DFT results

formula; space group; system; theory; calculated band gap [eV]; experiment
Au4CuIn; C2/m; in the unit cell of Au4AgIn; r2SCAN; 0.00; -
Sr2AuAg; P4/mmm; -; MS2; 0.00; -
Ta2MoPd; Fm-3m; -; LDA; 0.00; -
La4Se3O4; Amm2; -2.4% equibiaxial strain in (010); r²SCAN+D3(BJ); 1.45; unstrained La4Se3O4 (Amm2): band gap 1.9 eV (powder, diffuse reflectance)
L12 Pt3Pb; Pm-3m; -; rSCAN; 0.00; -
Ga2GeTe; I-42d; +2% equibiaxial strain in (001); optPBE-vdW; 0.00; -
Mg2PbSiSb4; I-4; -; HISS; 0.85; -
Al6AsSb5; Pmm2; -; HSE06; 1.52; -
YGe3; Cmcm; +2% strain applied along the [010] axis; HSE06; 0.00; -
Na2Ag2ThS4; C2/m; -; r²SCAN+D4; 2.04; -
W2Mo2Te3S3Se2; Pm; -; DD-r²SCANH; 1.18; -
silicon(IV) oxide; Cc; +0.8% equibiaxial strain in (010); HSE06; 7.48; unstrained SiO2 (quartz, P3121): band gap 9.0 eV (approximate)
SrMgAgAl2; Imm2; in the unit cell of SrMgInAl2; PBEsol; 0.00; -
MgZn3S4; P-43m; -; DD-RSH-CAM; 4.31; Zn0.75Mg0.25S (alloy, P63mc): band gap 3.95 eV (film, 300 K, optical transmission)
TiPtHg; P4/nmm; [100]–[001] shear strain: +3.6%; HISS; 0.00; -
Au5Al3; Cmmm; -; MN12-SX; 0.00; -